Calculated properties

## AlVC₂ (aluminum vanadium carbide) in No. 156, Ti on the vanadium site (5-fold site), +2% biaxial strain in the (0001) plane (indexed on the ordered cell), 1 in 8
PBEsol results
lattice parameter a: 3.465 Å
c: 8.324 Å
doped-site bond distance d_avg, averaged over the 5 nearest neighbours: 2.078 Å
volume change per atom: 0.619 %

## Li₄CaPbTa₄O₁₄ in No. 65
PBEsol results
calculated density: 7.192 g/cm³
average distance from each atom to its closest neighbor: 2.031 Å
lattice parameter a: 5.578 Å
b-axis lattice constant: 18.15 Å
c: 5.577 Å
mean bond length at the Pb site for 12-fold coordination: 2.760 Å

## hexagonal tungsten monocarbide in No. 187, (112̄0) surface, 7.3 Å thick
PBE results
work function: 4.65 eV
lab value: WC (P-6m2): work function 4.3 eV (approximate value)

## Pt₂Si₃ (platinum silicide) in No. 194, (0001) surface, 18.0 Å thick
rSCAN results
work function: 4.38 eV

## disilicon carbide (Si₂C) in No. 44, (1 0 0) surface, 8.1 Å thick
PBE results
average distance from each atom to its closest neighbor: 1.950 Å
slab thickness d between the centres of the outermost atoms: 7.769 Å
minimum distance between any two atoms: 1.810 Å

## VNbO₄ (vanadium niobium oxide) in No. 4, neutral vacant O site (site 3 of 4), 36-atom host supercell, chemical potentials taken from the elemental phases
r2SCAN results
remark: doubtful: it includes the strain energy of another functional's geometry
E_f: 5.35 eV

## r-BN in R3m, sheet, 1 layer
rev-vdW-DF2 results
directionally averaged hole effective mass (harmonic mean): 0.648 mₑ

## ordered Na₀.₇₅Li₀.₂₅H in No. 221
PBEsol results
average high-frequency dielectric constant: 3.411
mean long-wavelength refractive index: 1.847
birefringence (n_e − n_o): 0.000

## intermetallic AgMg₂ in No. 194
r2SCAN results
calculated density: 4.259 g/cm³
average distance from each atom to its closest neighbor: 2.857 Å
lattice parameter a: 5.666 Å
c: 8.778 Å
mean bond length at the Mg site for 6-fold coordination: 2.804 Å

## SrPtAs (strontium platinum arsenide) in No. 194
PBE results
DOS within ~0.4 eV of E_F: 0.547 states/eV per atom

## ordered RuGe₀.₅Si₀.₅ in No. 4, (1 0 0) surface, 9.5 Å thick
PBEsol results
surface energy: 2.06 J/m²

## Co2PtNi3Si6 in Pm, neutral Co-on-Si antisite (site 2 of 6), 24-atom cell
r2SCAN results
DOS within ~0.4 eV of E_F: 0.397 states/eV per atom
spin polarisation in the vicinity of the Fermi level: -29.20 %
M_tot per cell: 3.911 Bohr magnetons
maximum site-projected spin moment: 1.537 Bohr magnetons

## ordered Sc₀.₅Al₀.₅N in No. 156, (112̄0) surface, 5.0 Å thick
PBE results
E_vac − E_VBM: 4.26 eV

## intermetallic AgCoAl in No. 107, (1 0 0) surface, 8.7 Å thick
RPBE results
DOS within ~0.2 eV of E_F: 0.892 states/eV per atom

## ordered Ga₀.₂₅Al₀.₇₅N in No. 156, C on the N site (site 2 of 4), doped at 1 in 16, biaxially strained by +3% in the (0001) plane
B3LYP results
computed largest spacing between adjacent energy levels near the Fermi level: 3.481 eV
computed HOMO-LUMO gap: 0.000 eV
M_tot per cell: 1 Bohr magnetons
maximum site-projected spin moment: 0.289 Bohr magnetons
lab value: Ga0.25Al0.75N (alloy, wurtzite, P63mc): band gap 5.25 eV (film, 300 K, deep-UV photoluminescence)

## In₉Al₂GaSe₁₂ (indium aluminum gallium selenide) in No. 157
rev-vdW-DF2 results
directionally averaged hole effective mass (harmonic mean): 0.157 mₑ